Q: What does DFT (r2SCAN) give for Si7C [I-42m] (remark: without LO-TO splitting)?
A: The highest-frequency Γ mode without LO–TO splitting is 692 cm⁻¹.

Task: estimate the PET-OMat-S (machine-learned potential) result for BaC2N2Se2 [C2/c, monoclinic].
Answer: mean atomic volume 24.6 Å³/atom

Q: What does rMS-RPBEl give for Ag4CdN2 [R-3m, rhombohedral] (remark: doubtful: it includes the strain energy of another functional's geometry)?
A: The E_f is 1.04 eV per atom.

Task: estimate the GLLB-SC result for α-magnesium sesquicarbide.
Answer: computed minimum vertical band gap 4.068 eV

Task: estimate the SCAN+rVV10 result for CaPtTe [I41md, tetragonal].
Answer: mean atomic volume 24.2 Å³/atom

Q: What does DFT-PBEsol give for NbRh [Pm-3m, cubic]?
A: The mean atomic volume is 15.7 Å³/atom.
As measured, NbRh (P4/mmm) has a volume of 15.38 Å³/atom (diffraction).

Task: estimate the DFT (r2SCAN) result for Mg2SnGeO6 [R3, rhombohedral].
Answer: density 5.333 g cm⁻³, average nearest-neighbor distance 1.950 Å, lattice constant a 5.115 Å, lattice parameter c 13.85 Å, average bond length from Ge to its 6 closest atoms 1.921 Å and average bond length from Sn to its 6 closest atoms 2.068 Å

Task: estimate the PET-OMAD-S (machine-learned potential) result for Ge3Pb6C [R3m].
Answer: G_H 8.43 GPa, VRH-averaged elastic modulus E 23.62 GPa, second-order elastic constant C11 50.64 GPa, second-order elastic constant C12 31.35 GPa, second-order elastic constant C13 33.72 GPa and second-order elastic constant C33 59.03 GPa

Task: estimate the r2SCAN+D3(BJ)-ATM result for V4AlC2P [P-6m2, hexagonal].
Answer: density of electronic states g(E) within roughly 0.2 eV on either side of the Fermi level 0.438 states/eV per atom

Task: estimate the DFT (r2SCAN) result for Cu2Sb-type manganese aluminum germanide [P4/nmm, tetragonal] (ε = +2% along [001], all other strain components zero).
Answer: lowest zone-centre optic mode frequency (negative when imaginary) 119.8 cm⁻¹

Task: estimate the MACE-MPA-0 (machine-learned potential) result for Pt2IrCu3 [P4/mmm, tetragonal] (remark: without LO-TO splitting).
Answer: highest-frequency Γ mode without LO–TO splitting 197 cm⁻¹

Task: estimate the OFR2 result for HfNi2Cu [P4/mmm, tetragonal].
Answer: density of electronic states g(E) within roughly 0.2 eV on either side of the Fermi level 0.297 states/eV per atom and avg. Fermi velocity v_F 5.692 10⁵ m/s

Q: What does hybrid DFT (HSE06) give for Sn4CO [P2/m, monoclinic] (remark: without LO-TO splitting)?
A: The highest-frequency Γ mode without LO–TO splitting is 448 cm⁻¹.

Task: estimate the hybrid DFT (HSE06) result for ZrNi2As2 [I4/mmm, tetragonal].
Answer: density of electronic states g(E) within roughly 0.2 eV on either side of the Fermi level 0.383 states/eV per atom

Task: estimate the DFT (LDA) result for ScCdNi4 [F-43m, cubic] (under uniaxial strain of +2% in the [001] direction).
Answer: mean atomic volume 12.7 Å³/atom

Task: estimate the rev-vdW-DF2 result for beta-strontium cyanamide [R-3m, rhombohedral] (4 GPa).
Answer: computed minimum vertical band gap 4.146 eV

Q: What does DFT (LDA) give for scandium vanadate (ScVO4) [Cmcm, orthorhombic]?
A: The harmonic mean of the directional hole effective masses is 1.904 mₑ.

Q: What does DFT (r2SCAN) give for CdCoOS [P4/nmm] (remark: doubtful: the run may have ended in a false, metastable or unconverged electronic or spin state)?
A: The lowest zone-centre optic mode frequency (negative when imaginary) is -723.0 cm⁻¹.

Task: estimate the DFT (r2SCAN) result for KNa4CuO2Se [P4/mmm, tetragonal] (under uniaxial strain of -3% in the [001] direction).
Answer: lattice constant a 4.652 Å, lattice parameter c 8.451 Å, density 2.774 g cm⁻³, average nearest-neighbor distance 2.256 Å, minimum first-shell coordination distance d_min of Cu 1.762 Å and longest center-to-vertex distance in the Cu coordination polyhedron 1.762 Å

Task: estimate the DFT-PBEsol result for Zr2TiCo6Sn3 [Immm].
Answer: density of electronic states g(E) within roughly 0.4 eV on either side of the Fermi level 0.510 states/eV per atom, spin polarization near the Fermi level -0.55 % and max. atomic spin moment m_s 1.057 Bohr magnetons

Q: What does DFT (r2SCAN) give for Ba4SiGeS4Se4 [Pm, monoclinic] (under uniaxial strain of +1.5% in the [010] direction)?
A: The E_strain is 1.040 meV/atom and the uniaxial tensile stress (negative in compression) is 0.731 GPa.

Q: What does DFT (LDA) give for PbB2SO2F2 [Cm, monoclinic]?
A: The highest Gamma-point phonon wavenumber of the calculated cell is 1069 cm⁻¹.

Task: estimate the MACE-MPA-0 (machine-learned potential) result for CoNi3Cu2 [P2/m].
Answer: mean atomic volume 11.3 Å³/atom

Q: What does EAM (force field) give for Zr2Fe2Al [Immm, orthorhombic]?
A: The mean atomic volume is 16.6 Å³/atom.

Task: estimate the hybrid DFT (HSE06) result for SrYO4 [Cm, monoclinic] (remark: doubtful: a missing or small moment may come from starting with too little spin, or none).
Answer: density of electronic states g(E) within roughly 0.2 eV on either side of the Fermi level 0.340 states/eV per atom

Task: estimate the hybrid DFT (HSE06) result for IrPS [Pmn21, orthorhombic].
Answer: computed minimum vertical band gap 2.474 eV

Task: estimate the PET-OMAD-S (machine-learned potential) result for L12 TiAl3 [Pm-3m] (+0.5% uniaxial strain along [110]).
Answer: mean atomic volume 15.4 Å³/atom

Task: estimate the hybrid DFT (HSE06) result for CaMgSe2 [R-3m, rhombohedral].
Answer: computed bandgap 3.39 eV

Task: estimate the PET-OMAD-S (machine-learned potential) result for CuSiAsS [R3m, rhombohedral].
Answer: E_f -0.30 eV per atom

Q: What does GW (G0W0@r2SCAN) give for GaAlO3 [Cm, monoclinic]?
A: The computed bandgap is 5.77 eV.
When GaAlO3 (alloy, R-3c) is measured, the band gap is 6.45 eV (film, XPS energy-loss onset).

Task: estimate the DFT (r2SCAN) result for TiNi2Cu [P4/mmm].
Answer: computed bandgap 0.00 eV

Q: What does DFT-PBEsol give for Au5Sn2 [P4/mmm]?
A: The bulk modulus K is 112 GPa.